Formula, Space group, Case, Functional, Remark, Result, observed
Mn8Ge, I4/mmm, -, GGA-PBEsol, -, bulk modulus B 272 GPa, -
Au2InSb2, P63/mmc, on the lattice of Au2InBi2, GGA-PBEsol, doubtful, "near-Fermi-level density of states (DOS, window half-width ≈ 0.2 eV) 0.386 states/eV per atom", -
NbFe2Co8, C2/m, +5.4% shear strain between [010] and [100], BEEF-vdW, -, "near-Fermi-level density of states (DOS, window half-width ≈ 0.4 eV) 1.092 states/eV per atom; spin polarisation of the electronic states near the Fermi level -42.94 %; largest atomic spin magnetic moment 2.462 μ_B", -
ordered Cd0.375Hg0.625O, P1, at 8 GPa, r2SCAN+D3(BJ), -, computed energy band gap 0.87 eV, -
La3TiO, Pm-3m, -, HSE, -, "near-Fermi-level density of states (DOS, window half-width ≈ 0.4 eV) 0.869 states/eV per atom", -
strontium disilicide, P4332, -, PET-OMAD-S (machine-learned potential), -, average volume per atom 22.8 Å^3/atom, volume 23.26 Å³/atom (diffraction)
V3Cr3Sb2, R32, at 5 GPa, MS-PBEl, -, average volume per atom 13.7 Å^3/atom, -
cadmium dibromide, -, ultrathin sheet, LDA, -, valence band maximum below the vacuum level 7.43 eV, -
CeCoNiAs2, P4/nmm, -, SevenNet-0 (machine-learned potential), -, average volume per atom 16.4 Å^3/atom, -
C12H12S4, P21/c, at 2 GPa, rVV10, doubtful: the cell isn't fully relaxed; without LO-TO splitting, highest phonon wavenumber at q = 0 (without LO–TO splitting) 3041 cm⁻¹, -
alpha-carbon monoxide, -, -, GAM, -, photon energy at which the absorption coefficient reaches 10 μm⁻¹ 6.023 eV; reflectance at 589 nm 2.962 %; refractive index at 589 nm 1.416; extinction coefficient κ (λ = 589 nm) 0.000; refractive index at 193 nm 1.609; extinction coefficient κ (λ = 193 nm) 0.447, "CO (P213): refractive index 1.3 (film, at 632.8 nm, 20 K, laser interferometry)"
Pb2FeSbO6, Fm-3m, -, r²SCAN, not the ground state, average volume per atom 12.7 Å^3/atom, -
mercury monoxide, P3221, "+2% uniaxial strain along [11-20], other dimensions held", HSE06+D3, -, computed minimum vertical band gap 2.865 eV; strain energy 0.504 meV atom⁻¹; axial stress under uniaxial loading (tensile positive) 0.736 GPa, -
YHfTaO6, P-31c, -, rSCAN, -, E_f -3.65 eV/atom, -
Ni2PtAl3, P3m1, +0.5% biaxial strain in the (10-10) plane, EAM (force field), -, strain energy 0.365 meV atom⁻¹; average in-plane stress (tensile positive) 0.817 GPa, -
CH7P7O4, Pc, "+2% biaxial strain in the (100) plane, other dimensions held", HISS, -, electron effective mass m* 2.44 m₀, -
SnMn2F6, P-31m, -, HSE, -, largest atomic spin magnetic moment 4.645 μ_B, -
MgAu4P2, P42/mnm, -, GGA-PBEsol, -, "near-Fermi-level density of states (DOS, window half-width ≈ 0.4 eV) 0.186 states/eV per atom", -
oxygen, P42/mnm, at 2 GPa, LDA, -, computed energy band gap 0.00 eV, -
cubic Laves phase uranium dialuminide, -, +3% uniaxial strain along [001], HSE, -, "near-Fermi-level density of states (DOS, window half-width ≈ 0.2 eV) 0.325 states/eV per atom; spin polarisation of the electronic states near the Fermi level -18.20 %; largest atomic spin magnetic moment 2.538 μ_B", -
CoAu2AgIn, P3m1, -, OFR2, -, magnetic moment per atom 0.28 μ_B/atom, -
TiV2SSe5, P3m1, -, LDA, doubtful: it includes the strain energy of another functional's geometry, E_f -0.87 eV/atom, -
Yb3InC, Pm-3m, -1.5% uniaxial strain along [111], CHGNet 0.3.0 (machine-learned potential), -, average volume per atom 25.3 Å^3/atom, -
SnGe5, Cm, -, GGA-PBEsol, -, computed energy band gap 0.00 eV, -
LiNbO3-type magnesium titanium trioxide, -, -, HSE, -, computed energy band gap 5.18 eV, "MgTiO3 (geikielite, R-3): band gap 3.7 eV"
ordered Bi2S0.5Se2.5, C2/m, -, r²SCAN, -, cell length a 18.36 Å; cell parameter along the b axis 4.164 Å; length of lattice vector c 8.242 Å; D_calc 6.833 g/cm3; mean nearest-neighbour distance 2.766 Å; conventional unit cell angle β 103.1 °, -
VSn2PtSe8, P3m1, +0.8% uniaxial strain along [0001], rVV10, -, magnetic moment per atom 0.10 μ_B/atom, -
MgIrAgIn, P-43m, -, r²SCAN, -, D_calc 10.67 g/cm3; mean nearest-neighbour distance 2.758 Å; cell length a 6.490 Å, -
C6H10N4O, P-1, -, PBEsol+D3(BJ), -, electron effective mass m* 2.79 m₀, -
HfTaO4, P-421m, -, PET-OMat-S (machine-learned potential), -, C44 84.89 GPa; VRH Poisson's ratio 0.330; longitudinal wave velocity of the polycrystalline aggregate 6.011 km/s; transverse wave speed cT in a polycrystalline solid 3.025 km/s; Debye temperature from elastic constants 436.7 K, -
C2Br6Zn, P21/c, at 2 GPa, LDA, -, orientationally averaged effective hole mass (harmonic average) 0.898 m₀, -
beta-stannous selenide, -, -, LDA, doubtful: the gap is so narrow that the bands may be crossed or inverted, computed minimum vertical band gap 0.255 eV, SnSe (Pnma): smallest direct gap 1.3 eV (bulk)